DFT-r2SCAN gives Hf3Nb4N8 [P63/mmc] a volume of 11.4 Å³/atom. r²SCAN+rVV10 gives BiZn7O3F13 [P-1] a density of 5.81 g/cm³, an energy above competing phases of 42 meV/atom and a cohesive energy of 3.75 eV/atom. DFT-r2SCAN predicts that AgTaO<sub>3</sub> [Pnma] has a volume of 12.1 Å³/atom. Experiment gives AgTaO3 (R3c) a volume of 12.10 Å³/atom (diffraction). r²SCAN+D4 predicts that LiGeSeS [C2/m] has a bulk modulus of 27 GPa. DFT-r2SCAN predicts that Ti30WMo6N39 [C2/m] has a density of 6.15 g/cm³, a cohesive energy of 6.47 eV/atom and a states at Fermi level of 0.40 per eV per atom. r²SCAN+rVV10 predicts that La<sub>4</sub>In<sub>2</sub>Se<sub>7</sub> [P2<sub>1</sub>/m] has a volume of 31.6 Å³/atom. DFT-r2SCAN predicts that KHf<sub>3</sub>TaSb<sub>2</sub>S<sub>12</sub> [P2] has a bulk modulus of 20 GPa. DFT-r2SCAN gives ZrMo<sub>3</sub>N<sub>6</sub> [Pmn2<sub>1</sub>] a volume of 10.8 Å³/atom. DFT-r2SCAN predicts that Zr<sub>5</sub>Al<sub>13</sub>Ge<sub>2</sub> [I-4] has a density of 4.59 g/cm³, an energy above competing phases of 27 meV/atom, a cohesive energy of 4.64 eV/atom and a states at Fermi level of 0.28 per eV per atom. DFT-r2SCAN gives CdPdSn2O6 [Cmmm] an electronic permittivity by r2SCAN of 5.07. DFT-r2SCAN predicts that Sr<sub>2</sub>SbO<sub>2</sub>(PO<sub>4</sub>) [Cmc2<sub>1</sub>] has a net magnetic moment of 0.00 μB/atom. r²SCAN+rVV10 gives Sr<sub>6</sub>Mg<sub>2</sub>Sb<sub>2</sub>Te<sub>5</sub> [P-3m1] a formation energy of -1.65 eV/atom. DFT-r2SCAN predicts that Li<sub>2</sub>NiMn<sub>3</sub>O<sub>8</sub> [P4<sub>3</sub>32] has a volume of 9.6 Å³/atom. r²SCAN+rVV10 gives AgHgZnGaSe4 [I-4, tetragonal] a density of 6.32 g/cm³, an energy above competing phases of 9 meV/atom and a cohesive energy of 2.95 eV/atom. DFT-r2SCAN predicts that MgMnIrSn [F-43m] has a volume of 16.5 Å³/atom. r²SCAN+rVV10 gives B3 ZnO a net magnetic moment of 0.00 μB/atom. In the lab, ZnO (P63mc) shows a saturation moment per atom of 0.0045 μB (298 K, defect-induced, 480 nm sputtered oxygen-tuned film; thicker films diamagnetic, SQUID magnetometry).